DFT results

Th$_2$Tc$_3$Ga in Cmcm, No. 63 by r2SCAN => volume 19 Å³ per atom
Rb$_2$SiTe$_4$ in C2/m, No. 12 by r²SCAN+rVV10 => volume 40 Å³ per atom
lithium zinc phosphide in P6$_3$mc, No. 186 by r2SCAN => volume 15 Å³ per atom [lab value: LiZnP (F-43m): volume = 16.08 Å³/atom (diffraction)]
YNiP in P-6m2 by r2SCAN => volume 17 Å³ per atom
NaCu$_2$S$_2$ in R3m, No. 160 by r2SCAN => volume 17 Å³ per atom
Ca$_2$Au in I4/mmm, No. 139 by PBEsol => volume 28 Å³ per atom
Li$_2$V$_8$Au$_3$H$_7$ in I-4m2, No. 119 by r2SCAN => volume 10 Å³ per atom
ilmenite-type zinc metasilicate by HSE06 => volume 9 Å³ per atom [lab value: ZnSiO3 (C2/c): volume = 11.05 Å³/atom (diffraction)]
Na$_4$Al$_3$Si$_3$O$_{12}$Cl in P6$_3$, No. 173 by r2SCAN => volume 17 Å³ per atom [lab value: Na4Al3Si3O12Cl (P-43n): volume = 15.26 Å³/atom (301 K, diffraction)]
NaMgPd$_2$Sb$_2$ in P-4m2, No. 115 by r2SCAN => volume 21 Å³ per atom
Li$_4$SrP$_2$ in P6$_3$/mmc, No. 194 by r2SCAN => volume 18 Å³ per atom
Li$_2$BePCl in P4/nmm, No. 129 by r2SCAN => volume 15 Å³ per atom